[PBEsol] ordered Ge1.5Si1.5N4 [R-3m], +3.6% uniaxial deformation along [1-100]: stress along the uniaxial loading direction (positive for tension) = 17.43 GPa
[PBEsol] GeSi2N4 [P21/m], uniaxially strained by +1.6% along [010], zero transverse strain: stress along the uniaxial loading direction (positive for tension) = 7.497 GPa
[SevenNet-l3i5+D3(BJ) (machine-learned potential)] MgSnO2 [Imma], +1.5% uniaxial deformation along [010]: elastic strain energy = 2.046 meV atom⁻¹, stress along the uniaxial loading direction (positive for tension) = 2.632 GPa
[PBEsol] ScGa3O6 [Cm], (001)-plane biaxial strain: +1%: V/N = 10.7 Å3/atom
[PW91] CsKMoF6 [F-43m] (remark: doubtful: it includes the strain energy of another functional's geometry): ΔEf = -2.66 eV per atom
[PBEsol] CuSn3 [C2/m], P = 6 GPa: unit-cell parameter a = 6.664 Å, unit-cell parameter b = 3.151 Å, lattice constant c = 8.076 Å, mass density = 8.301 g/cm^3, mean nearest-neighbour distance = 2.719 Å, shortest Cu–X distance (X in the first shell) = 2.629 Å
[r2SCAN] Nb [Im-3m]: D(E) averaged from about 0.2 eV below to about 0.2 eV above EF = 1.448 states/eV per atom, average electron speed at the Fermi level = 5.837 10⁵ m/s
[PBE0@PBE] La3NbO7 [Cmcm], -4.5% uniaxial strain along [100]: calculated smallest direct gap = 5.551 eV
[optB86b-vdW] ordered Ga0.5Al0.5N [P3m1]: electron band mass = 0.23 m₀
[SevenNet-0 (machine-learned potential)] zircon thorium orthogermanate: V/N = 14.7 Å3/atom; vs expt.: volume = 14.24 Å³/atom (diffraction)
[PBEsol] c-boron nitride: mean high-frequency relative permittivity = 4.632; vs expt.: electronic permittivity = 4.5
[rev-vdW-DF2] NbReSe4 [P-6m2]: calculated bandgap = 0.00 eV
[PBE] ordered Al1.5Ga0.5O3 [Cm]: V/N = 10.0 Å3/atom
[r2SCAN] SiO2 [P6222] (remark: doubtful: it includes the strain energy of another functional's geometry): ΔEf = -3.05 eV per atom; vs expt.: SiO2 (phase not stated): formation enthalpy = -910.7 kJ/mol (298 K)
[PBEsol] WRuAgAl [F-43m], on the lattice of TaRuAgAl: average electron speed at the Fermi level = 2.867 10⁵ m/s
[GW (G0W0 from PBEsol)] rock salt lithium chloride [Fm-3m]: calculated bandgap = 9.06 eV; vs expt.: band gap = 9.33 eV
[PET-OMat-S (machine-learned potential)] P2WO8 [Pnnm] (remark: without LO-TO splitting): highest-frequency Γ mode without LO–TO splitting = 1273 cm-1
[r2SCAN] ordered AlP0.25As0.75 [R3m]: directional harmonic mean hole mass ⟨1/mh*⟩⁻¹ = 0.288 m₀
[optB88-vdW] VGe2Sb [P3m1], P = 2 GPa: D(E) averaged from about 0.4 eV below to about 0.4 eV above EF = 0.659 states/eV per atom
[PBE+D3(BJ)] In2GaAlSb4 [P-4m2]: ΔEf = -0.06 eV per atom
[PET-OMat-S (machine-learned potential)] Ti2IrNiSi2 [P21/m], +0.75% uniaxial deformation along [001]: elastic strain energy = 0.491 meV atom⁻¹, stress along the uniaxial loading direction (positive for tension) = 1.550 GPa
[HSE06@PBE] MgAg2SiTe4 [I-4]: calculated bandgap = 1.65 eV
[EAM (force field)] L10 AuCu: lowest ω_opt(Γ) (< 0 if imaginary) = 138.5 cm-1
[PBEsol] Zr3Si3N8 [P-6]: lowest ω_opt(Γ) (< 0 if imaginary) = -156.8 cm-1, mean high-frequency relative permittivity = 6.078, long-wavelength refractive index n∞ averaged over polarisation directions = 2.465, ne − no = 0.089
[LDA] PbSnS2 [R-3m]: calculated bandgap = 0.00 eV; vs expt.: PbSnS2 (Pnma): optical gap = 1.05 eV
[PET-OMat-S (machine-learned potential)] Ac3Ge [P63/mmc]: stiffness matrix element C44 = 15.65 GPa, Poisson's ratio from the Hill-averaged bulk and shear moduli = 0.406
[PBEsol+U] hafnium(IV) silicate [P21/c]: calculated bandgap = 3.02 eV; vs expt.: HfSiO4 (amorphous): band gap = 6.0 eV
[LDA] SnGeSb4Te8, isolated sheet, biaxial in-plane strain ε = +2%: IP = 5.02 eV
[PET-OMat-S (machine-learned potential)] CrB-type vanadium monoboride, (001)-plane biaxial strain: -0.75%: V/N = 9.0 Å3/atom; vs expt.: unstrained VB (Cmcm): volume = 9.16 Å³/atom (295 K, diffraction)
[vdW-DF-cx] TaMoS2Te2 [P-6m2], +1.6% uniaxial deformation along [0001]: D(E) averaged from about 0.2 eV below to about 0.2 eV above EF = 0.745 states/eV per atom, elastic strain energy = 0.708 meV atom⁻¹, stress along the uniaxial loading direction (positive for tension) = 0.854 GPa
[PBEsol] Si2GeO6 [C222], P = 5 GPa (remark: doubtful): longest O–X distance (X = first-shell neighbor) = 1.718 Å
[PBE] Rb2CdHfS4 [P-6m2] (remark: doubtful: the average over energy may be far from the value at the Fermi level itself, and can even change the other way): D(E) averaged from about 0.2 eV below to about 0.2 eV above EF = 0.445 states/eV per atom